First-principles data

CsLiAgCl$_{2}$I in P2$_{1}$
functional: PBEsol
incompressibility: 9 GPa

LuInB$_{2}$O$_{6}$ in R-3
functional: PBEsol
E$_{f}$: -2.61 eV/atom

LaIrAl$_{6}$ in P4/mmm
functional: r2SCAN
remark: without LO-TO splitting
top zone-centre optical mode: 421 cm-1

baddeleyite titania, +1.5% equibiaxial strain in (001)
functional: PET-MAD-S 1.6 (machine-learned potential)
remark: doubtful; without LO-TO splitting
top zone-centre optical mode: 788 cm-1
expt.: unstrained TiO2 (P42/mnm): highest zone-centre phonon = 828 cm⁻¹ (300 K, polarised Raman)